| crystal | symmetry | case | functional | remark | computed lowest direct bandgap [eV] | lab value |
|---|---|---|---|---|---|---|
| Ba$_3$SnTi$_2$O$_9$ | Amm2 | - | hybrid DFT (HSE06) | doubtful: the step to a band edge, which was taken from another method's bands, may not hold here | 4.261 | - |
| ordered Cd$_{0.25}$Zn$_{0.75}$O | P3m1 | fixed MgZn$_3$O$_4$ cell | PBEsol+D3 | doubtful: the gap is so narrow that the bands may be crossed or inverted | 0.105 | Cd0.25Zn0.75O (alloy, P63mc): band gap = 2.46 eV (film, near-band-edge luminescence) |
| hexagonal Lu$_2$O$_3$ | - | - | DFT (r2SCAN) | - | 4.324 | Lu2O3 (cubic, Ia-3): band gap = 5.8 eV |
| LaYH$_2$O$_4$ | Pm | - | DFT-PBEsol | - | 4.008 | - |
| Zn$_3$Ga$_2$O$_6$ | R3m | shear strain of +1.5% between the [11$\bar{2}$0] and [1$\bar{1}$00] directions | DFT (LDA) | - | 0.740 | - |
| LaNbO4 | I41/a | - | r2SCANh | - | 5.565 | LaNbO4 (monoclinic fergusonite, C2/c): band gap = 4.35 eV (powder, UV-vis diffuse reflectance) |
| Ga$_6$InAlN$_8$ | P$\bar{4}$2m | (001) biaxial strain, ε = +0.5% | DFT-PBEsol | - | 1.526 | - |
| hexagonal diamond Si | - | -0.5% axial strain in the [1$\bar{1}$00] direction | GW (G₀W₀@PBE) | - | 1.644 | unstrained Si (phase not stated): smallest direct gap = 3.4 eV (4 K) |
| defect chalcopyrite CdGa$_2$Se$_4$ | - | (001) biaxial strain, ε = -1% | HSE06@PBE | - | 2.259 | unstrained CdGa2Se4 (I-4): smallest direct gap = 2.5 eV (direct, photoconductivity) |
| ordered In$_{0.5}$Ga$_{0.5}$S | P$\bar{3}$m1 | fixed InGaSe$_2$ cell | hybrid DFT (HSE06) | - | 1.356 | - |
| CuAu-ordered Ga$_{0.5}$Al$_{0.5}$As | P$\bar{4}$m2 | - | PW91 | - | 1.172 | - |
| AgCl | Fm-3m | on the lattice of AgBr | HSE06@PBE | - | 3.820 | unstrained AgCl (Fm-3m): smallest direct gap = 5.15 eV (single crystal, direct transition at zone centre) |
| CuGaBr$_4$ | C2/m | +1% axial strain in the [010] direction | hybrid DFT (HSE06) | - | 1.801 | - |
| Ga4PAs3 | Amm2 | +3.6% uniaxial strain along [100], other dimensions held | HSE06@PBE | - | 0.730 | Ga4PAs3 (alloy, F-43m): band gap = 1.72 eV (film, photoluminescence) |
| HfO$_2$ | Pca2$_1$ | - | HSE06@PBE | - | 6.475 | HfO2 (monoclinic, P21/c): smallest direct gap = 5.61 eV (powder, 300 K, diffuse reflectance) |
| ordered CdS$_{0.5}$Se$_{0.5}$ | R3m | - | vdW-DF-cx | - | 0.745 | - |
| ordered Cd$_{0.5}$Zn$_{0.5}$S | Ima2 | (100) biaxial strain, ε = -4.5% | DFT (r2SCAN) | - | 1.881 | - |
| CdHgS2 | Cm | - | HSE06@PBE | - | 1.174 | - |
| CdZn$_2$S$_3$ | Imm2 | (100) biaxial strain, ε = +0.5% | HSE06@PBE | - | 2.509 | - |
| La2ScAl3O9 | Cmmm | on the lattice of La2YAl3O9 | DFT-PBEsol | - | 2.410 | - |
| InCl | Cmcm | - | HSE06@PBE | - | 1.861 | - |
| PbAl$_2$ZrO$_6$ | Imm2 | - | HSE06@PBE | - | 4.585 | - |
| Zr$_2$GeSiO$_8$ | C2/m | - | HSEsol | - | 2.882 | - |
| β-SnS | Cmcm | -1.5% biaxial strain in the (100) plane | SCAN | - | 0.897 | unstrained SnS (alpha-SnS, orthorhombic Pnma): smallest direct gap = 1.3 eV (single crystal, 300 K, spectroscopic ellipsometry) |